First-principles data

With optB88-vdW, we obtain for Mo1 P4 Ta1 W2(11-20) surface (space group P-6m2) (slab thickness = 6.5 Å) an average DOS within approximately ±0.2 eV of the Fermi level of 0.847 states/eV per atom.

With WC, we obtain for L10 CoNi (space group P4/mmm) an average DOS within approximately ±0.2 eV of the Fermi level of 1.082 states/eV per atom, an average Fermi velocity of 3.434 10⁵ m/s, a spin polarisation of the electronic states near the Fermi level of -72.84 % and a largest on-site spin moment of 1.669 μ_B. Experiment gives CoNi (alloy, Fm-3m) an ordered moment of 1.8 μB (for Co, neutron diffuse scattering).

Calculations on Ga3 Pt1 Sn2 Y3 (space group P-62m) with r2SCAN+SOC yield an average DOS within approximately ±0.2 eV of the Fermi level of 0.425 states/eV per atom.

Calculations on the (101) surface of Ti4CoSn (space group P4/mcc) (6.0 Å film) with DFT (PBEsol) yield an average DOS within approximately ±0.2 eV of the Fermi level of 1.577 states/eV per atom.

With DFT (LDA), we obtain for the (001) surface of Sn4S5 (space group I4/m) (8.3 Å film) an average DOS within approximately ±0.2 eV of the Fermi level of 0.465 states/eV per atom.

With hybrid DFT (HSE06), we obtain for the (010) surface of CaPd2Sn (space group Pmmn) (10.2 Å film) an average DOS within approximately ±0.2 eV of the Fermi level of 0.363 states/eV per atom.

With optB86b-vdW, we obtain for the (110) surface of TiPdZnAl (space group F-43m) (10.9 Å film) an average DOS within approximately ±0.2 eV of the Fermi level of 0.412 states/eV per atom.

With HISS, we obtain for V5MoMn4 (space group P4/mmm) an average DOS within approximately ±0.2 eV of the Fermi level of 0.334 states/eV per atom.

Calculations on La1 Mg2 Y2 (space group Cmcm) with HSE12s yield an average DOS within approximately ±0.2 eV of the Fermi level of 1.078 states/eV per atom.

Calculations on the (010) surface of Pt2B (space group Pnnm) (5.6 Å film) with vdW-DF3-opt1 (remark: doubtful) yield an average DOS within approximately ±0.2 eV of the Fermi level of 0.525 states/eV per atom.

Calculations on Ge2 Hf1 Ni1(1 0 0) surface (space group Pmn21) (slab thickness = 5.8 Å) with DFT (PBEsol) yield an average DOS within approximately ±0.2 eV of the Fermi level of 0.617 states/eV per atom.

With DFT (PBEsol), we obtain for Cr2 Ru1 V3 (space group P4/mmm) an average DOS within approximately ±0.2 eV of the Fermi level of 0.701 states/eV per atom, an arithmetic mean of the Voigt and Reuss shear moduli of 87.85 GPa, a Young's modulus E in the Hill approximation of 236.5 GPa, a c11 of 458.5 GPa, a c12 of 154.4 GPa and a c13 of 152.2 GPa.

Calculations on the (110) surface of Pd8In (space group I4/mmm) (17.6 Å film) with DFT (LDA) yield an average DOS within approximately ±0.2 eV of the Fermi level of 1.279 states/eV per atom.

With hybrid DFT (HSE06), we obtain for Ag1 Bi1 Sn1(1 1 0) surface (space group I4mm) (slab thickness = 11.9 Å) an average DOS within approximately ±0.2 eV of the Fermi level of 0.325 states/eV per atom.

With DFT (r2SCAN), we obtain for Se3 Sn3 Te1(0 0 1) surface (space group P21/m) (slab thickness = 11.6 Å) (remark: doubtful) an average DOS within approximately ±0.2 eV of the Fermi level of 0.456 states/eV per atom.

Calculations on Ge1 Pd2 Sc2(1 0 0) surface (space group C2/c) (slab thickness = 8.5 Å) with DFT (PBEsol) yield an average DOS within approximately ±0.2 eV of the Fermi level of 0.675 states/eV per atom.

Calculations on As1 Cu1 Sr1(11-20) surface (space group P-6m2) (slab thickness = 10.4 Å) with DFT (PBEsol) yield an average DOS within approximately ±0.2 eV of the Fermi level of 0.099 states/eV per atom.

Calculations on the (1 0 0) facet of strontium iron molybdenum oxide (Sr2FeMoO6) (space group I4/m) (slab thickness = 11.0 Å) with DFT (PBEsol) yield an average DOS within approximately ±0.2 eV of the Fermi level of 0.202 states/eV per atom, a spin polarisation of the electronic states near the Fermi level of -98.50 % and a largest on-site spin moment of 3.350 μ_B.

Calculations on the (10-10) surface of Mg2MnPd3 (space group P-3m1) (7.6 Å film) with DFT (PBEsol) (remark: not the ground state) yield an average DOS within approximately ±0.2 eV of the Fermi level of 0.402 states/eV per atom and a spin polarisation of the electronic states near the Fermi level of -12.04 %.

With DFT (PBEsol), we obtain for Al3 Ga1 La1(1 0 0) surface (space group I4mm) (slab thickness = 10.6 Å) (remark: doubtful) an average DOS within approximately ±0.2 eV of the Fermi level of 0.555 states/eV per atom.

With HISS, we obtain for Ag3 Y4 Zn1 (space group P4/mmm) an average DOS within approximately ±0.2 eV of the Fermi level of 0.533 states/eV per atom.

Calculations on the (101) surface of TaIr4Al5 (space group P4/mmm) (8.7 Å film) with DFT (PBEsol) yield an average DOS within approximately ±0.2 eV of the Fermi level of 0.422 states/eV per atom.

With BEEF-vdW, we obtain for C3 Mo2 W4(0 1 0) surface (space group Cm) (slab thickness = 18.0 Å) an average DOS within approximately ±0.2 eV of the Fermi level of 0.656 states/eV per atom.

With DFT (r2SCAN), we obtain for a (110) film of Sr5MgIn4 (about 9 Å thick) an average DOS within approximately ±0.2 eV of the Fermi level of 0.773 states/eV per atom.